DFT results

With PBE0@PBE, we obtain for the (1 0 0) facet of insoluble anhydrite (CaSO4) (3.5 Å film) a VBM depth below vacuum of 8.85 eV. With DFT (LDA), we obtain for the (0001) facet of hexagonal KMo3S3 (space group P63/m, hexagonal) (4.4 Å film) a VBM depth below vacuum of 4.36 eV. With DFT-PBEsol, we obtain for the (11-20) facet of rhombohedral ZnGeAs2 (space group R3m, rhombohedral) (4.0 Å film) a VBM depth below vacuum of 5.37 eV. With DFT-PBE, we obtain for the (1 0 0) facet of tetragonal BaZnAsF (space group P4/nmm, tetragonal) (6.3 Å film) a VBM depth below vacuum of 3.48 eV. With DFT (LDA), we obtain for the (0 0 1) facet of monoclinic In2O3 (space group C2/c, monoclinic) (10.6 Å film) a VBM depth below vacuum of 6.64 eV. In experiments on In2O3 (Ia-3), the ionisation energy is 8.15 eV. Calculations on an isolated sheet of rhombohedral Hf2TiSe6 (space group R-3, rhombohedral) (1 layer) with optB86b-vdW yield a VBM depth below vacuum of 5.40 eV. Calculations on the (11-20) surface of KYS2 (space group R-3m) (4.1 Å film) with DFT-PBE yield a VBM depth below vacuum of 5.33 eV. With DFT-PBEsol, we obtain for the (11-20) surface of PbCdSnTe3 (space group P3m1) (8.8 Å film) a VBM depth below vacuum of 4.65 eV. With LAK, we obtain for the (11-20) facet of trigonal ordered CdS0.5Se0.5 (space group P3m1, trigonal) (4.2 Å film) a VBM depth below vacuum of 6.29 eV. With DFT-PBE, we obtain for an isolated sheet of HfSe2 a VBM depth below vacuum of 5.44 eV. Calculations on the (0001) facet of beta-Sn3N4 (5.2 Å film) with DFT-PBEsol yield a VBM depth below vacuum of 5.67 eV. Experiment gives Sn3N4 (Fd-3m) an ionisation energy of 5.9 eV (film). Calculations on an isolated sheet of alpha-HgI2 (space group P42/nmc, tetragonal) (3 layers) with r2SCAN+D4 yield a VBM depth below vacuum of 6.28 eV. Calculations on a (11-20) film of AlBAs2 (about 9 Å thick ({110} on the underlying cubic axes)) with WC yield a VBM depth below vacuum of 4.93 eV. With LAK, we obtain for a (010) thin film of SrCl2 (about 13 Å thick, with I for the outermost Cl) a VBM depth below vacuum of 6.94 eV. With TPSS, we obtain for the (111) surface of K2S (space group Fm-3m) (12.7 Å film) a VBM depth below vacuum of 3.17 eV. With DFT-PBEsol, we obtain for the (11-20) facet of trigonal ordered HgS0.5Se0.5 (space group P3m1, trigonal) (8.5 Å film) a VBM depth below vacuum of 5.57 eV. Calculations on a (11-20) thin film of LiGaSe2 (about 8 Å thick (on the ordered crystal's own axes), with Te for the outermost Se) with DFT-PBE yield a VBM depth below vacuum of 5.66 eV. With DFT (LDA), we obtain for a sheet of Mo2SSe2Te (space group P21/m) (1 layer) (remark: doubtful) a VBM depth below vacuum of 5.36 eV. With optB88-vdW, we obtain for an isolated sheet of monoclinic SbBr3 (space group C2/m, monoclinic) (2 layers) a VBM depth below vacuum of 6.76 eV. With DFT-PBE, we obtain for the (0 1 0) facet of M'-type YTaO4 (16.6 Å film) a VBM depth below vacuum of 7.54 eV. Calculations on the (0 1 0) facet of orthorhombic ordered Mg0.25Zn0.75O (space group Amm2, orthorhombic) (7.9 Å film) with DFT-PBE yield a VBM depth below vacuum of 5.84 eV. Calculations on the (11-20) surface of ScInGaN3 (space group P3m1) (9.5 Å film) with DFT-PBEsol yield a VBM depth below vacuum of 4.51 eV. With DFT-PBE, we obtain for the (0 0 1) facet of monoclinic YNbO4 (space group P2/c, monoclinic) (7.9 Å film) a VBM depth below vacuum of 6.93 eV. Calculations on the (1 1 0) facet of cubic GaP (3.9 Å film) with HSE06@PBE yield a VBM depth below vacuum of 6.07 eV. As measured, it has an ionisation energy of 6.01 eV ((110) face). Calculations on the (0 1 0) facet of monoclinic ordered AlAs0.75Sb0.25 (space group Cm, monoclinic) (8.3 Å film) with HSE06@PBE yield a VBM depth below vacuum of 5.57 eV. With DFT-PBEsol, we obtain for the (0 1 0) facet of monoclinic ordered Ga0.75Al0.25P0.5As0.5 (space group Cm, monoclinic) (9.8 Å film) a VBM depth below vacuum of 5.22 eV. Calculations on the (11-20) surface of InGaPAs (space group R3m) (4.1 Å film) with HSE06@PBE yield a VBM depth below vacuum of 5.74 eV. Calculations on an isolated sheet of rhombohedral PbHgTe2 (space group R3m, rhombohedral) (3 layers) with SCAN (remark: doubtful) yield a VBM depth below vacuum of 5.13 eV. With DFT (LDA), we obtain for an isolated sheet of In3Se2S a VBM depth below vacuum of 6.23 eV. With RPBE+D3(BJ), we obtain for an isolated sheet of rhombohedral BiInSe3 (space group R3m, rhombohedral) (1 layer) (remark: doubtful) a VBM depth below vacuum of 5.63 eV. With DFT-PBE, we obtain for the (0 0 1) facet of diamond cubic Si (21.7 Å film, hydrogen-capped) a VBM depth below vacuum of 4.80 eV. With rev-vdW-DF2, we obtain for an isolated sheet of rhombohedral SnSb2Te4 (space group R-3m, rhombohedral) (2 layers) a VBM depth below vacuum of 4.87 eV.